Calculations on YScIn2N4 in #25 (-0.8% uniaxial strain along [100]) with PBE yield an atomic volume of 13.0 Å3/atom. With rigid-ion Morse (force field), we obtain for wurtzite magnesium oxide (+0.8% uniaxial strain along [11-20]) an atomic volume of 12.1 Å3/atom. When unstrained MgO (Fm-3m) is measured, the volume is 9.34 Å³/atom (300 K, diffraction). Calculations on BaCuGaP2 in #119 (+0.5% uniaxial strain along [100]) with SevenNet-0 (machine-learned potential) yield an atomic volume of 21.0 Å3/atom. With PBE+D3(BJ), we obtain for gallium antimonide an atomic volume of 28.8 Å3/atom. With SevenNet-l3i5 (machine-learned potential), we obtain for silicon carbide in #194 an atomic volume of 8.5 Å3/atom. When SiC (R3m) is measured, the volume is 10.33 Å³/atom (diffraction). With PW91+U, we obtain for Ge2HfSnO6 in #107 (at 6 GPa) an atomic volume of 13.2 Å3/atom. Calculations on InAl2 in #164 with PBEsol yield an atomic volume of 19.6 Å3/atom. Calculations on HoCoZn2P3 in #38 with PBE yield an atomic volume of 17.9 Å3/atom. Calculations on KScHf2O6 in #123 with SevenNet-0 (machine-learned potential) yield an atomic volume of 13.5 Å3/atom. With PBEsol, we obtain for Hf2Ti2AlN3 in P-3m1 (at 8 GPa) an atomic volume of 11.8 Å3/atom. Calculations on Mo4S4Se3Te in #156 (+2.25% biaxial strain in the (0001) plane) with GFN1-xTB (tight binding) (remark: doubtful: it relaxed to a cell whose proportions differ from the given one's by over 8%) yield an atomic volume of 19.6 Å3/atom. With MACE-MPA-0 (machine-learned potential), we obtain for ScGaAl2P4 in #123 (+3% biaxial strain in the (001) plane) an atomic volume of 17.8 Å3/atom.